Calculated properties

crystal	space group	case	method	remark	result	lab value
AuF$_{2}$	-	sheet	r²SCAN	-	computed energy gap 0.0 eV	-
Zr$_{2}$HfTiO$_{8}$	P1	+1% (100) biaxial strain, out-of-plane dimension fixed	SevenNet-l3i5 (machine-learned potential)	-	strain energy 2.923 meV per atom; mean in-plane stress (negative in compression) 3.848 GPa	-
MoCrO5S	Pm	-1.5% biaxial strain in the (001) plane	LDA	doubtful: it relaxed to a cell whose proportions differ from the given one's by over 8%	strain energy 3.384 meV per atom; mean in-plane stress (negative in compression) -2.390 GPa	-
Hf$_{4}$CoCu	C2/m	under uniaxial strain of +0.75% in the [010] direction	GGA-PBE	-	mean atomic volume 18 Å³ per atom	-
antiperovskite Sc$_{3}$AlC	Pm$\bar{3}$m	-	r²SCAN	-	mean atomic volume 18 Å³ per atom	-
bromargyrite (AgBr)	-	-	HSE06	-	computed lowest direct bandgap 3.789 eV	AgBr (phase not stated): smallest direct gap = 4.44 eV (4.2 K, exciton peak plus binding energy, optical absorption)
chalcopyrite CuBS$_{2}$	-	(001)-plane biaxial strain: +2.4%	GGA-PBEsol	-	computed lowest direct bandgap 1.441 eV	unstrained CuBS2 (I-42d): band gap = 3.61 eV (powder, UV-Vis diffuse reflectance)
Al$_{4}$NPAs$_{2}$	R3m	-	r²SCAN	-	mean atomic volume 19 Å³ per atom	-
PbBrI	P3m1	+1.6% biaxial strain in the (0001) plane	LDA	-	mean atomic volume 36 Å³ per atom	-
Pt$_{3}$Cd$_{3}$SnSb	Pm	(100)-plane biaxial strain: -1%	GGA-PBE	-	maximum first-shell Sn–neighbour separation r$_{max}$ 2.768 Å; out-of-plane strain normal to (100) 1.233 %	-
Ca$_{3}$SSe$_{2}$	P$\bar{6}$m2	P$\bar{6}$m2 ordering, 19% unlike pairs	PET-MAD-S 1.6+D3(BJ) (machine-learned potential)	-	formation energy per atom -2.4 eV/atom	-
EuTe	Fm$\bar{3}$m	-	r2SCAN+rVV10	doubtful	D(E) averaged from about 0.2 eV below to about 0.2 eV above E$_{F}$ 0.479 states/eV per atom; spin polarization near E$_{F}$ 89.38 %	-
lithium niobite (LiNbO$_{2}$)	-	(0001)-plane biaxial strain: -0.5%	GGA-PBE	-	computed lowest direct bandgap 1.667 eV	-
In$_{5}$P$_{4}$As	R3m	-	GFN1-xTB (tight binding)	without LO-TO splitting	highest Γ-point phonon frequency 349 cm⁻¹	-
InAlGa2As2Bi2	Pm	-	GGA-PBEsol	-	incompressibility 50 GPa	-
PdAuAg6	P4/mmm	-1% uniaxial strain along [001]	r²SCAN	-	avg. transverse strain ε$_{T}$ 0.451 %	-
SbVS$_{4}$	P3m1	(0001)-plane biaxial strain: -3%	vdW-DF-cx	-	total magnetic moment per atom 0.2 μB per atom	-
cadmoselite (CdSe)	-	under uniaxial strain of +3% in the [11$\bar{2}$0] direction	LDA	-	cell parameter a 4.243 Å; lattice constant c 6.910 Å; ρ$_{calc}$ 5.773 g cm⁻³; mean distance to the closest neighbouring atom 2.609 Å; shortest Se nearest-neighbour distance 2.609 Å; maximum first-shell Se–neighbour separation r$_{max}$ 2.621 Å	unstrained CdSe (cadmoselite, hexagonal, P63mc): density = 5.673 g/cm³ (298 K, X-ray cell volume); unstrained CdSe (wurtzite, P63mc): a = 4.298, c = 7.002 Å (298 K, X-ray diffraction)
KFeCl3	Pnma	-	GGA-PBEsol	-	mean atomic volume 22 Å³ per atom	volume = 23.71 Å³/atom (diffraction)
In$_{3}$GaS$_{4}$	-	sheet, +0.5% equibiaxial in-plane strain	HSE03	doubtful	CBM depth below vacuum 4.2 eV	-
Mn$_{3}$Co$_{2}$PtGe$_{6}$	Cmmm	-	AM05	doubtful: it includes the strain energy of another functional's geometry	formation energy per atom -0.2 eV/atom	-
Cs$_{2}$CuAlI$_{6}$	P4/mmm	-	GGA-PBE	-	mean atomic volume 39 Å³ per atom	-
NbTiMoN3	Amm2	-0.8% biaxial strain in the (001) plane	LDA	-	D(E) averaged from about 0.2 eV below to about 0.2 eV above E$_{F}$ 0.151 states/eV per atom; strain energy 3.447 meV per atom; mean in-plane stress (negative in compression) -6.621 GPa	-
LiInO2	R-3m	+1.5% uniaxial strain along [0001], other dimensions held	GGA-PBEsol	-	mean distance to the closest neighbouring atom 2.213 Å; shortest Li nearest-neighbour distance 2.258 Å; maximum first-shell Li–neighbour separation r$_{max}$ 2.258 Å	-
In$_{5}$AlP$_{6}$	Cm	-	RPBE	-	directionally averaged hole effective mass (harmonic mean) 0.203 m_e	-
SnSi4C5	P3m1	-	GLLB-SC	-	directionally averaged hole effective mass (harmonic mean) 0.599 m_e	-
TiNiIn	Amm2	-	LDA	-	computed energy gap 0.0 eV	-
LaSi2	I4/mmm	-	GGA-PBEsol	-	basal-plane ρλ 17.46 10⁻¹⁶ Ω m²; c-axis resistivity scaling figure of merit (ρ$_{0λ}$) 11.56 10⁻¹⁶ Ω m²	-
B11 TiCu	-	(001)-plane biaxial strain: +0.75%	GGA-PBEsol	-	computed energy gap 0.0 eV	-
Ba$_{2}$YTi$_{3}$O$_{8}$	P4/mmm	-	GGA-PBE	-	D(E) averaged from about 0.4 eV below to about 0.4 eV above E$_{F}$ 0.321 states/eV per atom	-
WSiC2	I-42d	+2% biaxial strain in the (001) plane, other dimensions held	GGA-PBEsol	-	mean distance to the closest neighbouring atom 1.956 Å; shortest Si nearest-neighbour distance 1.922 Å; maximum first-shell Si–neighbour separation r$_{max}$ 1.922 Å	-
Ge$_{5}$SiP$_{6}$	Cm	under uniaxial strain of +1.2% in the [100] direction	PBE0@PBE	-	computed lowest direct bandgap 1.518 eV	-